Calculated properties

tetragonal LiNb2Ir2Ga2 (#115)
functional: DFT (r2SCAN)
net magnetic moment: 0.00 μB/atom

CeAuNS (P4/nmm), no spin
functional: DFT (r2SCAN)
calculated band gap: 0.47 eV

Na2CrO3 (Cmc21)
functional: DFT (r2SCAN)
formation energy: -2.04 eV/atom

cubic CsHgFeF6 (#216)
functional: r²SCAN+U
largest atomic moment: 4.08 μB
magnetisation: 0.00 T
lead of parallel spins over the best other order: -17 meV per magnetic atom

hexagonal Sr3LaCo3O9 (#187)
functional: the learned potential PET-OMATPES, at its own relaxed structure and not DFT's
volume in a learned potential, at its own relaxed structure: 13.16 Å³ per atom
formation energy in a learned potential, at its own relaxed structures: -2.270 eV per atom
energy above rivals in a learned potential, at its own relaxed structures: 96 meV per atom

trigonal LaO (lanthanum monoxide) (#164)
functional: DFT (PBE)
net magnetic moment: 0.00 μB/atom

monoclinic SbTe2 (#12)
functional: r²SCAN+rVV10
formation energy: -0.07 eV/atom

orthorhombic Ba2HfSe4 (#64)
functional: hybrid DFT (HSE06)
calculated least direct gap: 1.79 eV

triclinic Zn3VSiN5 (#1)
functional: an optimally tuned hybrid (PBE-based)
tuned share of exact exchange at short range: 22.9 %
spread of the Wannier function that it's tuned on: 1.46 Å²

monoclinic KScV3O5 (#10)
functional: r²SCAN+U
formation energy: -2.50 eV/atom

cubic RbMnN2 (#227)
functional: DFT (PBE)
formation energy: -0.30 eV/atom

rock-salt lithium bromide (#225)
functional: r²SCAN0
calculated least direct gap: 7.47 eV
density: 3.53 g/cm³
energy above competing phases: 7 meV/atom
measured: band gap = 7.6 eV, density = 3450 kg/m³ (298 K)

MgB2C2 (Pnnm)
functional: diffusion Monte Carlo on cohesion (with LDA's fixed nodes)
cohesive energy by diffusion Monte Carlo: 5.97 eV per atom

tetragonal LiCaBN2 (#129)
functional: r²SCAN+rVV10
formation energy: -1.21 eV/atom

MnGa2Cl8 (C2/m)
functional: r²SCAN+U+rVV10
calculated band gap: 4.06 eV

SnSe (P4/nmm)
functional: DFT (PBE)
calculated band gap: 0.29 eV
measured: SnSe (orthorhombic distorted rock salt): band gap = 0.9 eV (300 K, indirect)

CsC2N3 (P1)
functional: hybrid DFT (HSE06)
calculated least direct gap: 3.92 eV

cubic CrO2H (chromium(III) oxide hydroxide) (#205)
functional: r²SCAN+rVV10
net magnetic moment: 0.75 μB/atom

EuMoO4Br (C2/m)
functional: DFT (r2SCAN)
remark: the magnetic order is undecided
largest atomic moment: 6.11 μB
magnetisation: 0.00 T
lead of parallel spins over the best other order: 0.0 meV per magnetic atom

hexagonal Sr2Ag2I (#187)
functional: DFT (r2SCAN)
density: 5.07 g/cm³
energy above competing phases: 16 meV/atom
cohesive energy: 2.89 eV/atom
states at Fermi level: 0.45 per eV per atom

orthorhombic RbCoPd4 (#65)
functional: DFT (r2SCAN)
net magnetic moment: 0.00 μB/atom

rhombohedral LiBe(CO3)F (#146)
functional: DFT (r2SCAN)
density: 1.89 g/cm³
energy above competing phases: 16 meV/atom
cohesive energy: 5.56 eV/atom

triclinic Na2ZnIn2S5 (#2)
functional: r²SCAN+rVV10
formation energy: -1.00 eV/atom

Cr(SO4)F (C2/c)
functional: r²SCAN+U
formation energy: -2.04 eV/atom